First-principles data

crystal & space group & system & functional & remark & result & observed \\
\hline
C12H14Cl4N4O2Pt & P-1 & pressure: 4.5 GPa & r2SCAN+D3(BJ) & - & lattice parameter a 6.632 Å; cell parameter along the b axis 6.865 Å; lattice parameter c 7.854 Å; ρ_calc 2.825 g/cm^3; average nearest-neighbor distance 1.256 Å; d_min(N–first shell) 1.010 Å & C12H14Cl4N4O2Pt (P-1): a = 6.889, b = 7.707, c = 8.203 Å (single crystal, 173 K, single-crystal X-ray diffraction, on the paper's own axes) \\
NiCo7Ir2 & P3m1 & pressure: 10 GPa & GGA-PBEsol & - & lattice parameter a 2.536 Å; lattice parameter c 19.73 Å; ρ_calc 12.93 g/cm^3; average nearest-neighbor distance 2.416 Å; d_min(Ir–first shell) 2.536 Å; maximum first-shell bond length around iridium 2.556 Å & - \\
MnTe & I-4m2 & - & r²SCAN & - & lattice parameter a 4.488 Å; lattice parameter c 6.242 Å; ρ_calc 4.822 g/cm^3; average nearest-neighbor distance 2.733 Å & MnTe (hexagonal, P63/mmc): density = 6 g/cm³ (298 K) \\
CdS & R3m & pressure: 3 GPa & HSE & - & lattice parameter a 4.104 Å; lattice parameter c 30.06 Å; ρ_calc 4.925 g/cm^3; average nearest-neighbor distance 2.510 Å; d_min(S–first shell) 2.509 Å; maximum first-shell bond length around sulfur 2.514 Å & CdS (P63mc) at ambient pressure: density = 4.87 g/cm³ \\
W3TaS5Te3 & P3m1 & - & r2SCAN+D3(BJ) & - & lattice parameter a 3.339 Å; lattice parameter c 25.94 Å; ρ_calc 8.457 g/cm^3; average nearest-neighbor distance 2.506 Å; d_min(Ta–first shell) 2.467 Å; maximum first-shell bond length around tantalum 2.474 Å & - \\
CF4 phase II & - & pressure: 1.5 GPa & HSE06+D3 & - & lattice parameter a 8.218 Å; cell parameter along the b axis 4.096 Å; lattice parameter c 7.953 Å; ρ_calc 2.492 g/cm^3; average nearest-neighbor distance 1.324 Å; d_min(C–first shell) 1.324 Å & CF4 (C2/c): a = 8.435, b = 4.32, c = 8.48 Å (diffraction, on the paper's own axes) \\
Mn2CoFe3 & C2/m & - & GGA-PBEsol & doubtful & lattice parameter a 7.795 Å; cell parameter along the b axis 3.434 Å; lattice parameter c 4.908 Å; ρ_calc 8.995 g/cm^3; average nearest-neighbor distance 2.419 Å; angle between the a and c axes of the conventional cell 109.1 deg & - \\
TaLaBa2O6 & P2_1/c & (010)-plane biaxial strain: -1.2% & HSE & - & lattice parameter a 6.061 Å; cell parameter along the b axis 6.159 Å; lattice parameter c 10.39 Å; ρ_calc 7.224 g/cm^3; average nearest-neighbor distance 2.163 Å; d_min(La–first shell) 2.356 Å & - \\
BSe & R-3m & at 3 GPa & HSE06+D3 & - & lattice parameter a 3.209 Å; lattice parameter c 20.29 Å; ρ_calc 4.944 g/cm^3; average nearest-neighbor distance 1.870 Å; d_min(Se–first shell) 2.063 Å; maximum first-shell bond length around selenium 2.063 Å & - \\
ZnCd5O6 & P31m & - & GGA-PBEsol & - & lattice parameter a 6.144 Å; lattice parameter c 5.607 Å; ρ_calc 6.555 g/cm^3; average nearest-neighbor distance 2.092 Å & - \\
PtRu9 & P-6m2 & pressure: 10 GPa & r²SCAN & - & lattice parameter a 2.689 Å; lattice parameter c 21.33 Å; ρ_calc 13.74 g/cm^3; average nearest-neighbor distance 2.609 Å; d_min(Pt–first shell) 2.689 Å; maximum first-shell bond length around platinum 2.744 Å & - \\
NiNb7 & R-3m & +1% uniaxial strain parallel to [11-20] & r²SCAN & - & lattice parameter a 9.249 Å; lattice parameter c 11.05 Å; ρ_calc 8.574 g/cm^3; average nearest-neighbor distance 2.738 Å; d_min(Nb–first shell) 2.670 Å; maximum first-shell bond length around niobium 3.283 Å & - \\
GaScRbF7 & Amm2 & - & HSE & - & lattice parameter a 3.985 Å; cell parameter along the b axis 6.372 Å; lattice parameter c 10.76 Å; ρ_calc 4.051 g/cm^3; average nearest-neighbor distance 2.079 Å; d_min(Rb–first shell) 2.819 Å & - \\
Mo5Al & Cmmm & (010)-plane biaxial strain: +0.75% & r²SCAN & - & lattice parameter a 4.461 Å; cell parameter along the b axis 9.332 Å; lattice parameter c 4.492 Å; ρ_calc 9.000 g/cm^3; average nearest-neighbor distance 2.685 Å; d_min(Mo–first shell) 2.637 Å & - \\
AlPt2Mg & P4/mmm & +0.5% uniaxial strain parallel to [001] & r²SCAN & - & lattice parameter a 2.902 Å; lattice parameter c 7.111 Å; ρ_calc 12.24 g/cm^3; average nearest-neighbor distance 2.661 Å; d_min(Mg–first shell) 2.831 Å; maximum first-shell bond length around magnesium 2.902 Å & - \\
delafossite CuGaO2 & R-3m & +0.75% uniaxial strain along [11-20] & HSE & - & lattice parameter a 2.985 Å; lattice parameter c 17.16 Å; ρ_calc 6.190 g/cm^3; average nearest-neighbor distance 1.891 Å; d_min(Cu–first shell) 1.859 Å; maximum first-shell bond length around copper 1.859 Å & unstrained CuGaO2 (R-3m): density = 6.034 g/cm³ (X-ray); unstrained CuGaO2 (delafossite, R-3m): a = 2.98 Å \\
SbAs5S3Se6 & Cm & +1.5% uniaxial strain parallel to [100] & r2SCAN+D3(BJ) & - & lattice parameter a 6.628 Å; cell parameter along the b axis 11.24 Å; lattice parameter c 9.670 Å; ρ_calc 5.045 g/cm^3; average nearest-neighbor distance 2.468 Å; d_min(S–first shell) 2.390 Å & - \\
MgCu2Cl4 & Fmm2 & - & GGA-PBEsol & - & lattice parameter a 7.547 Å; cell parameter along the b axis 7.554 Å; lattice parameter c 10.54 Å; ρ_calc 3.241 g/cm^3; average nearest-neighbor distance 2.303 Å & - \\
RhMn2Se4 & C2/m & moments aligned in the same direction & GGA-PBEsol & - & lattice parameter a 12.52 Å; cell parameter along the b axis 3.527 Å; lattice parameter c 6.089 Å; ρ_calc 7.266 g/cm^3; average nearest-neighbor distance 2.457 Å & - \\
HfScRu & Pmmm & -0.75% uniaxial strain along [010] & r²SCAN & - & lattice parameter a 4.584 Å; cell parameter along the b axis 4.554 Å; lattice parameter c 10.74 Å; ρ_calc 9.611 g/cm^3; average nearest-neighbor distance 2.824 Å; d_min(Sc–first shell) 2.746 Å & - \\
gamma-SeO2 & - & - & r2SCAN+D3(BJ) & - & lattice parameter a 5.083 Å; cell parameter along the b axis 4.496 Å; lattice parameter c 14.68 Å; ρ_calc 4.395 g/cm^3; average nearest-neighbor distance 1.691 Å; d_min(O–first shell) 1.631 Å & SeO2 (downeyite, P42/mbc): density = 4.15 g/cm³ \\
C8H18N4O6 & P2_1/c & pressure: 1 GPa & r2SCAN+D3(BJ) & - & lattice parameter a 7.570 Å; cell parameter along the b axis 6.294 Å; lattice parameter c 12.49 Å; ρ_calc 1.609 g/cm^3; average nearest-neighbor distance 1.125 Å; d_min(H–first shell) 1.017 Å & C8H18N4O6 (P21/c): a = 7.84, b = 6.46, c = 13.77 Å (250 K, neutron diffraction structure, on the paper's own axes) \\
C6H15N3O7 & P2_1 & pressure: 3 GPa & r2SCAN+D3(BJ) & - & lattice parameter a 7.155 Å; cell parameter along the b axis 5.254 Å; lattice parameter c 12.28 Å; ρ_calc 1.738 g/cm^3; average nearest-neighbor distance 1.119 Å; d_min(H–first shell) 1.019 Å & C6H15N3O7 (P21): a = 7.851, b = 5.441, c = 12.806 Å (X-ray diffraction, on the paper's own axes) \\
CuAu2Sc3 & P-3m1 & - & r²SCAN & - & lattice parameter a 4.717 Å; lattice parameter c 11.62 Å; ρ_calc 8.784 g/cm^3; average nearest-neighbor distance 2.829 Å & - \\